At the r2SCAN+U level, PbSb2O6-type SrSb2O6 [P-31m] shows a volume of 15 Å³ per atom. In the lab, SrSb2O6 (P-31m) shows a volume of 14.35 Å³/atom (294 K, diffraction).

At the DFT (r2SCAN) level, PdPbSn [F-43m] shows a volume of 24 Å³ per atom.

At the DFT (r2SCAN) level, CsTi$_{2}$OTe$_{2}$ [P4/mmm] shows a volume that the moments add of 2.05 % and a magnetic deformation of 1.01 %.

At the DFT (r2SCAN) level, CsAg$_{2}$F$_{7}$ [Pmc2$_{1}$] shows a net moment of 0.0 μB per atom.

According to DFT (r2SCAN), MgAgAl [Cmcm] has a net moment of 0.0 μB per atom.

According to r2SCAN+rVV10, B$_{3}$O$_{4}$Cl [P2$_{1}$] (no spin) has a bulk modulus of 29 GPa.

At the DFT (PBE) level, delta′-Ti$_{2}$N [I4$_{1}$/amd] shows a volume of 13 Å³ per atom. As measured, Ti2N (I41/amd) has a volume of 12.58 Å³/atom (diffraction).

At the DFT (r2SCAN) level, Sc$_{2}$Zr$_{3}$Si$_{4}$ [P2$_{1}$/c] shows an energy of formation of -0.9 eV per atom.

At the DFT (r2SCAN) level, Ta$_{3}$WC$_{3}$ [R-3m] shows a net moment of 0.0 μB per atom.

At the r2SCAN+U level, SrMn$_{4}$O$_{5}$ [C2] shows a volume of 14 Å³ per atom.

According to hybrid DFT (HSE06), KReO$_{4}$ [I-42m] has a computed band gap of 5.7 eV.

At the hybrid DFT (HSE06) level, CrGeO4 [I41md] shows an energy of formation of -1.8 eV per atom.

At the DFT (r2SCAN) level, Sc3Os3Cu2Be [C2/m] shows an energy of formation of -0.4 eV per atom.

According to DFT (r2SCAN), LiAsSe$_{2}$ [Pca2$_{1}$] has a volume of 23 Å³ per atom. In experiments on LiAsSe2 (Cc), the volume is 21.74 Å³/atom (100 K, diffraction).

At the r2SCAN+U+rVV10 level, LiFe$_{2}$OCl$_{5}$ [Cm] shows a computed band gap of 2.0 eV.

At the DFT (PBE) level, Sm5Ru2 [C2/c] (remark: 4f moments left out) shows a net moment of 0.0 μB per atom.